First-principles data

At the B3LYP level, L10 iron platinum shows a spin moment of iron of 3.41 Bohr magnetons and a spin moment of platinum of 0.36 Bohr magnetons. Experiment gives it an ordered moment of 2.8 μB (for Fe, by neutron diffraction, on a bulk sample).